{"compound": "Co3NiAs12", "space_group": "R-3", "method": "DFT-r2SCAN", "average QTAIM atomic volume of Co [Å³]": 11.4, "average QTAIM atomic volume of Ni [Å³]": 11.8, "average QTAIM atomic volume of As [Å³]": 19.4}
{"compound": "BaYAl", "space_group": "Cmcm", "method": "r2SCAN+rVV10", "ρλ along the worst axis [×10⁻¹⁶ Ω m²]": 91.3}
{"compound": "Mg2Co12P7", "space_group": "P-6", "method": "DFT-r2SCAN", "reflectance (λ = 450 nm) [%]": 48, "reflectance (λ = 550 nm) [%]": 53, "reflectance (λ = 633 nm) [%]": 55, "reflectance (λ = 650 nm) [%]": 55}
{"compound": "Ga2SiTe", "space_group": "I-42d", "method": "DFT-HSE06", "calculated band gap [eV]": 1.42}
{"compound": "RaSm2Mn2O7", "space_group": "I4/mmm", "method": "r2SCAN+U", "remark": "4f levels left out", "net magnetisation without the 4f contribution [μB per formula unit]": 8, "magnetisation excluding the 4f contribution [T]": 0.59, "percent spin polarization at the Fermi level excluding 4f moments": 100}
{"compound": "TlYGeCl6", "space_group": "P312", "method": "r2SCAN+rVV10", "hull distance [meV/atom]": 53, "E_coh [eV per atom]": 3.84, "ρ [g/cm3]": 3.51, "DFT+SOC formation energy [eV per atom]": -1.744}
{"compound": "Ba5Re3O15F", "space_group": "P63cm", "method": "DFT-r2SCAN", "mh* (ab plane) [mₑ]": 12, "c-axis hole effective mass [mₑ]": 14}
{"compound": "Sr2MnIr4Ge3", "space_group": "P-4m2", "method": "DFT-r2SCAN", "ρλ along the worst axis [×10⁻¹⁶ Ω m²]": 28.7}
{"compound": "Ge3Si2O(PO4)6", "space_group": "P-31c", "method": "DFT-r2SCAN", "V/N [Å³/atom]": 12.6, "expt.": "volume 12.69 Å³/atom (diffraction)"}
{"compound": "MgRh2Ir", "space_group": "Cmmm", "method": "DFT-r2SCAN", "number of electrons in occupied 4d states per Rh atom": 8.4, "DOS-weighted average of E − EF over occupied Rh 4d states [eV]": -2.56, "number of electrons in occupied 5d states per Ir atom": 7.9, "DOS-weighted average of E − EF over occupied Ir 5d states [eV]": -3.20}
{"compound": "Pd4Pt", "space_group": "I4/m", "method": "DFT-r2SCAN", "local magnetic moment on Pd [μ_B]": 0.43, "local magnetic moment on Pt [μ_B]": 0.58}
{"compound": "Hf2GaSb3", "space_group": "P-4m2", "system": "Sb-121 Mossbauer data", "method": "DFT-r2SCAN", "⟨δ⟩ relative to InSb [mm/s]": 0.76}
{"compound": "AgScS2", "space_group": "C2/m", "method": "DFT-r2SCAN", "avg. Bader charge (Ag) [e]": 0.44, "avg. Bader charge (Sc) [e]": 1.87, "avg. Bader charge (S) [e]": -1.15}
{"compound": "LaYCo8B2", "space_group": "P6/mmm", "method": "DFT-r2SCAN", "electric field gradient Vzz at B [×10²¹ V/m²]": -0.44, "asymmetry parameter of the electric field gradient at B": 0.00, "modulus of the boron nuclear quadrupole coupling e²Qq/h [MHz]": 0.435, "highest NQR transition frequency for B [MHz]": 0.218}
{"compound": "Rb3PmSm2S6", "space_group": "C2/m", "method": "r2SCAN+rVV10", "average QTAIM atomic volume of Rb [Å³]": 27.6, "average QTAIM atomic volume of Pm [Å³]": 18.6, "average QTAIM atomic volume of Sm [Å³]": 18.0, "average QTAIM atomic volume of S [Å³]": 33.7}
{"compound": "CaFeTeO6", "space_group": "P312", "method": "r2SCAN+U", "bulk elastic modulus [GPa]": 106}
{"compound": "Ca3InN3", "space_group": "P63/m", "method": "DFT-r2SCAN", "me* (DOS) [mₑ]": 0.24, "effective density of states in the conduction band at 300 K [per cm³]": 3e+18, "energy offset of the second conduction band from the first [eV]": 1.25, "mh [mₑ]": 1.4, "hole DOS effective mass [mₑ]": 5.5, "effective density of states in the valence band at 300 K [per cm³]": 3.3e+20}
{"compound": "MgPd2Ga", "space_group": "Fm-3m", "method": "DFT-r2SCAN", "ΔEf [eV per atom]": -0.71}
{"compound": "YAu6Zn6", "space_group": "P6/mmm", "method": "DFT-r2SCAN", "number of electrons in occupied 4d states per Y atom": 2.5, "DOS-weighted average of E − EF over occupied Y 4d states [eV]": -3.15, "number of electrons in occupied 5d states per Au atom": 9.7, "DOS-weighted average of E − EF over occupied Au 5d states [eV]": -4.87, "number of electrons in occupied 3d states per Zn atom": 10, "DOS-weighted average of E − EF over occupied Zn 3d states [eV]": -7.78}
{"compound": "Ru2HfIn", "space_group": "P4/mmm", "method": "DFT-r2SCAN", "DOS(EF) (with SOC) [per eV per atom]": 0.58}
{"compound": "Sc2ZrN3", "space_group": "P-3m1", "method": "DFT-r2SCAN", "plasma energy ħω_p [eV]": 4.98, "rms band velocity at the Fermi level [×10⁵ m/s]": 8.27, "bulk resistivity × electron mean free path [×10⁻¹⁶ Ω m²]": 16.7, "lowest plasma frequency ωp [eV]": 3.55, "Drude plasma energy (maximum over directions) [eV]": 5.56, "ρλ along the most favorable axis [×10⁻¹⁶ Ω m²]": 13.6}
{"compound": "C10H13Cl3S2Se", "space_group": "P-1", "method": "r2SCAN+rVV10 shifted to the HSE06 gap", "long-wavelength index of refraction": 1.88, "high-frequency relative permittivity": 3.53, "589 nm refractive index": 1.93, "Δn (long-wavelength limit)": 0.224, "birefringence value (Δn) at λ = 589 nm": 0.255, "Abbe number": 22}
{"compound": "Na2Mn2OSe2", "space_group": "I4/mmm", "method": "DFT-r2SCAN", "CBM effective mass [mₑ]": 1.30}
{"compound": "K6HBr3Cl2", "space_group": "C2/m", "method": "r2SCAN+rVV10 shifted to the HSE06 gap", "long-wavelength index of refraction": 1.59, "high-frequency relative permittivity": 2.53, "589 nm refractive index": 1.62, "Δn (long-wavelength limit)": 0.003, "birefringence value (Δn) at λ = 589 nm": 0.003, "Abbe number": 35}